First-principles data

Experimentally, SrAl2O4 (P21) has a = 8.447, b = 8.816, c = 5.163 Å (diffraction, on the paper's own axes). With vdW-DF2, we obtain for α-SrAl2O4 a lattice parameter a of 5.268 angstrom, a cell length b of 8.999 angstrom, a c-axis lattice parameter of 8.596 angstrom and a crystallographic angle β of 93.51 °.
In the lab, SbO2 (Pna21) shows a = 5.436, b = 4.81, c = 11.76 Å (diffraction, on the paper's own axes). With DFT-r2SCAN, we obtain for SbO2 (Pna2_1) a lattice parameter a of 5.458 angstrom, a cell length b of 4.839 angstrom and a c-axis lattice parameter of 11.852 angstrom.
When Dy4GaSbS9 (Aea2) is measured, a = 13.476, b = 13.81, c = 14.011 Å (293 K, diffraction, on the paper's own axes). With AM05, we obtain for Dy4GaSbS9 (Aea2) a lattice parameter a of 13.358 angstrom, a cell length b of 13.631 angstrom and a c-axis lattice parameter of 13.973 angstrom.
As measured, Ni3P (I-4) has a = 8.956 Å (Ni3P type, annealed at 850 °C, in Ni-P-Sn multiphase sample, XRD). With PBE+D3, we obtain for nickelphosphide (Ni3P) a lattice parameter a of 8.851 angstrom and a c-axis lattice parameter of 4.332 angstrom.
In the lab, ZrAg (P4/nmm) shows a = 3.471, c = 6.603 Å (B11). With LAK, we obtain for B11 ZrAg (P4/nmm) a lattice parameter a of 3.543 angstrom and a c-axis lattice parameter of 6.818 angstrom.
As measured, Cu3PS4 (Pmn21) has a = 7.289, b = 6.334, c = 6.083 Å (single crystal, 296 K, single-crystal XRD, on the paper's own axes). With vdW-DF3-opt2, we obtain for enargite-type Cu3PS4 a lattice parameter a of 7.235 angstrom, a cell length b of 6.303 angstrom and a c-axis lattice parameter of 6.058 angstrom.
When NaBO2 (R-3c) is measured, a = 11.925, c = 6.439 Å (X-ray diffraction). Calculations on NaBO2 (R-3c) with LAK yield a lattice parameter a of 11.799 angstrom and a c-axis lattice parameter of 6.322 angstrom.
In experiments on FePd3 (Pm-3m), a = 3.848 Å (L1_2). Calculations on L12 FePd3 (Pm-3m) with optB86b-vdW yield a lattice parameter a of 3.857 angstrom.
With B3LYP, we obtain for RbBa2P5O15 (Pc) a lattice parameter a of 8.838 angstrom, a cell length b of 7.459 angstrom, a c-axis lattice parameter of 14.184 angstrom and a crystallographic angle β of 128.51 °.
In experiments on K2O2 (Cmce), a = 6.736, b = 7.001, c = 6.479 Å (diffraction, on the paper's own axes). Calculations on K2O2 (Cmce) with B3LYP yield a lattice parameter a of 6.788 angstrom, a cell length b of 7.060 angstrom and a c-axis lattice parameter of 6.550 angstrom.
Experiment gives LiLuF4 (I41/a) a = 5.132, c = 10.59 Å (scheelite type). Calculations on LiLuF4 (I41/a) with RPBE yield a lattice parameter a of 5.275 angstrom and a c-axis lattice parameter of 10.819 angstrom.
Experimentally, LiGaO2 (Pna21) has a = 5.406, b = 6.38, c = 5.013 Å (beta, orthorhombic, Pna2_1 setting, X-ray powder diffraction, on the paper's own axes). With optB86b-vdW, we obtain for β-LiGaO2 a lattice parameter a of 5.424 angstrom, a cell length b of 6.384 angstrom and a c-axis lattice parameter of 5.044 angstrom.
When LuIr (Pm-3m) is measured, a = 3.33 Å (diffraction). Calculations on B2 LuIr with DFT (LDA) yield a lattice parameter a of 3.281 angstrom.
With RPBE, we obtain for high-temperature monoclinic Bi2MoO6 (remark: it relaxed far from the starting structure) a lattice parameter a of 18.905 angstrom, a cell length b of 25.197 angstrom, a c-axis lattice parameter of 6.123 angstrom and a crystallographic angle β of 81.24 °.
In the lab, LaIr2 (Fd-3m) shows a = 7.686 Å (C15 Cu2Mg type). Calculations on cubic Laves phase LaIr2 with HSE06+D3 yield a lattice parameter a of 7.561 angstrom.
Experimentally, SiC (F-43m) has a = 4.348 Å (β (sphalerite), 298 K). With AM05, we obtain for zinc-blende SiC a lattice parameter a of 4.356 angstrom.
With HSE06+D3, we obtain for Bi3FeMo2O12 (C2/c) (remark: D3 may have made this false) a lattice parameter a of 16.778 angstrom, a cell length b of 11.533 angstrom, a c-axis lattice parameter of 5.229 angstrom and a crystallographic angle β of 107.40 °.
Measurements on BiOCl (P4/nmm) find a = 3.891, c = 7.369 Å (PbFCl type, 299 K). Calculations on tetragonal BiOCl (P4/nmm) with DFT-PBE yield a lattice parameter a of 3.909 angstrom and a c-axis lattice parameter of 8.185 angstrom.
Experimentally, Ba4Au3Ge20 (Pm-3n) has a = 10.799 Å (diffraction). With r2SCAN+rVV10, we obtain for type-I clathrate Ba4Au3Ge20 a lattice parameter a of 10.789 angstrom.
In experiments on Nb3Br8 (R-3m), a = 7.08, c = 38.975 Å (β). Calculations on Nb3Br8 (R-3m) with r2SCAN+D4 yield a lattice parameter a of 7.107 angstrom and a c-axis lattice parameter of 39.662 angstrom.
Measurements on LaRh2 (Fd-3m) find a = 7.64 Å (experimental value quoted from earlier work). Calculations on C15 LaRh2 with r2SCAN0 yield a lattice parameter a of 7.598 angstrom.
With B3LYP, we obtain for KInSe2 (C2/c) a lattice parameter a of 11.788 angstrom, a cell length b of 11.811 angstrom, a c-axis lattice parameter of 15.969 angstrom and a crystallographic angle β of 99.72 °.
When CsGeI3 (R3m) is measured, a = 8.358, c = 10.61 Å (293 K, diffraction). Calculations on CsGeI3 (R3m) with rev-vdW-DF2 yield a lattice parameter a of 8.350 angstrom and a c-axis lattice parameter of 10.493 angstrom.
When MgSiO3 (R-3) is measured, a = 4.736, c = 13.55 Å (akimotoite (ilmenite type), 298 K). With vdW-DF-cx, we obtain for akimotoite (MgSiO3) (R-3) a lattice parameter a of 4.761 angstrom and a c-axis lattice parameter of 13.616 angstrom.